First-principles data

DFT-PBEsol gives HfSiC2 (P-4m2) (+0.75% biaxial strain in the (001) plane) a K0 of 170 GPa.
DFT-PBEsol gives B2 ScPt (Pm3̄m) a K0 of 151 GPa.
DFT-PBEsol predicts that Cu has a K0 of 164 GPa. As measured, it has a bulk modulus of 137 GPa (fcc, 298 K).
SevenNet-l3i5 (machine-learned potential) predicts that ZrPtGe (F4̄3m) has a K0 of 147 GPa.
DFT-PBEsol predicts that delafossite CuAlO2 (R-3m) (at 4 GPa) has a K0 of 199 GPa. Experimentally, CuAlO2 (R-3m) has a bulk modulus of 200 GPa (high-pressure X-ray diffraction).
DFT-PBEsol predicts that B1 NaI has a K0 of 17 GPa. Measurements on it find a bulk modulus of 15.1 GPa (piston volume).
SevenNet-l3i5 (machine-learned potential) predicts that Hf₂AlNbN₄ (I4̄m2) has a K0 of 269 GPa.
PET-OMAD-S (machine-learned potential) predicts that AuPd₂In (P3̄m1) has a K0 of 142 GPa.
DFT (r2SCAN) predicts that alpha-Sc has a K0 of 55 GPa. As measured, it has a bulk modulus of 56.6 GPa (CRC Handbook value).
PET-OMat-S (machine-learned potential) predicts that CaCN₂ (R3̄m) has a K0 of 67 GPa.
DFT (LDA) predicts that Ca4SeO3 (Pm-3m) has a K0 of 91 GPa.
DFT-PBEsol gives Mg₃Bi₂ (P3̄m1) (same cell size and shape as Mg₃Sb₂) a K0 of 53 GPa. In the lab, unstrained Mg3Bi2 (trigonal CaAl2Si2-type, P-3m1) shows a bulk modulus of 37 GPa (300 K, equation of state fit to powder XRD).
MACE-MPA-0 (machine-learned potential) gives WRhCo₂ (P4/mmm) a K0 of 279 GPa.
DFT-PBEsol gives TaMo2B6 (R-3m) a K0 of 313 GPa.
PET-OMAD-S (machine-learned potential) predicts that ordered Hf₀.₅Ti₀.₅C (P4/mmm) has a K0 of 248 GPa.
DFT (r2SCAN) predicts that KTiS₂ (P3̄m1) has a K0 of 61 GPa.